We ran DFT-PBE on Lu3HfN4 (Pm-3m) and found that its volume is 13 Å3/atom.
When osmium (0001) held at 25 °C under a pressure of 100 Pa is calculated with PBE, the lowest ΔE for place exchange with the second layer is 0.00 eV and the activation energy for OH + H is 0.79 eV.
When BiCu3S3 (P212121) is measured, the formation enthalpy is -209.9 kJ/mol, or -0.3108 eV/atom (powder, 298 K, EMF with solid electrolyte). When BiCu3S3 (R3m) is calculated with DFT-r2SCAN, the formation energy is -0.3 eV/atom.
We ran DFT-r2SCAN on YSc(PO$_{4}$)$_{2}$ (I$\bar{4}$m2) and found that its density is 3.98 g/cm^3, its energy relative to competing phases is 21 meV atom⁻¹ and its crystal binding energy relative to isolated atoms is 6.35 eV/atom.
We ran DFT-HSE06 on Rb$_{2}$ScInO$_{4}$ (P2/m) and found that its calculated smallest direct band-gap energy E$_{g}$,dir is 4.52 eV.
We ran r2SCAN+rVV10 on an Yb$_{3}$Si$_{5}$(21$\bar{3}$1) slab (P$\bar{6}$2m) and found that its E$_{surf}$ is 1.3 J/m².
We ran DFT-PBE on ZrNb$_{4}$AlSn$_{2}$ (I4/mcm) and found that its volume is 19 Å3/atom.
We ran PBE-D3 on ATS-structured AlAsO$_{4}$ with cadmium substitution and a compensating proton and found that its magnitude of the NH$_{3}$ adsorption energy is 119 kJ/mol, its magnitude of the H$_{2}$O adsorption energy is 64.8 kJ/mol, its magnitude of the PH$_{3}$ adsorption energy is 60.7 kJ/mol and its limiting pore aperture is 5.9 Å.
We ran DFT-r2SCAN on a chalcopyrite CuGaS$_{2}$(110) slab (I$\bar{4}$2d) and found that its E$_{surf}$ is 0.5 J/m².
When Na-doped (10^19.86 cm⁻³) SnSe alloyed with 35% SnS and grown at 480 °C with an anion share of 1 is calculated with r2SCAN, the log₁₀ of the free-hole density n$_{h}$ in cm⁻³ is 20.07, the decimal logarithm of the compensation charge density in cm⁻³ is 14.13, the log10 of the solubility limit in cm⁻³ is 20.38 and the dopant supersaturation is -0.164 eV.
We ran r2SCAN+rVV10 on Ta$_{3}$SnB (Cmcm) and found that its calculated band gap E$_{g}$ is 0.0 eV.
When HfCoGa$_{5}$ (P4/mmm) is calculated with DFT-PBE, the density is 8.57 g/cm^3, the energy relative to competing phases is -2 meV atom⁻¹, the crystal binding energy relative to isolated atoms is 3.85 eV/atom and the density of states at the Fermi energy is 0.36 per eV per atom.
We ran DFT-r2SCAN on the (001) surface of Y2Sc2Ru3H2 (I4/mmm) and found that its work function φ is 3.5 eV.
We ran DFT-r2SCAN on ZnSc$_{2}$Ga$_{2}$O$_{7}$ (R3m) and found that its formation energy is -2.7 eV/atom.
We ran DFT-r2SCAN on LiBeN (P4/nmm) and found that its Debye sound velocity is 6.70 km s⁻¹, its highest acoustic velocity v$_{max}$ over all propagation directions is 12.05 km s⁻¹, its min. single-crystal sound speed (all directions) is 4.63 km s⁻¹, its longitudinal acoustic impedance of the polycrystalline aggregate is 24.2 MRayl and its minimum lattice thermal conductivity at 300 K (Cahill model) is 1.91 W/(m·K).
We ran PET-MAD corrected by r2SCAN, by classical dynamics on Na$_{2}$Ti$_{3}$O$_{7}$ (P2$_{1}$/m) (remark: an upper limit) and found that its log10 of the Na tracer diffusion coefficient (or its upper bound) at 600 K with 2% Na vacancies, from MD with a DFT-corrected potential is -7.22 cm²/s and its logarithm of the sodium ion conductivity (or its upper limit) at 600 K with 2% vacancies on the sodium sublattice is -2.43 log₁₀ of S/cm.
We ran DFT-HSE06 on CdBeO$_{2}$ (Pna2$_{1}$) and found that its calculated band gap E$_{g}$ is 2.9 eV.
When Si: silicon with 1 B added and 4 Si removed, in charge state −2, structure f45c5e is calculated with DFT-r2SCAN, the E$_{rel}$ (start = 0) is -1.81 eV.
We ran HSE06 with PBEsol spin-orbit and vibrational shifts on Cu$_{2}$O:Na (N_Na = 10^18 cm⁻³, T$_{growth}$ = 1100 °C, anion share = 1) and found that its E$_{A}$ − E$_{V}$ is 0.145 eV.
When RuRhGeAs$_{3}$ (Pm) is calculated with DFT-r2SCAN, the formation energy is -0.4 eV/atom.
We ran DFT-PBE on Hg5In5Sb6Te4 (P-4m2) and found that its calculated band gap E$_{g}$ is 0.0 eV.
We ran DFT-r2SCAN on fluorite EuF$_{2}$ (remark: the magnetic order is undecided) and found that its total magnetic moment per atom is 2.3 Bohr magnetons per atom.
We ran DFT-r2SCAN on MoSe2: monolayer MoSe2 with 3 H added and 2 Se removed, structure aabb47 and found that its E$_{rel}$ (start = 0) is -3.54 eV.
When MoIrPd (P-3m1) is calculated with DFT-r2SCAN, the volume is 15 Å3/atom.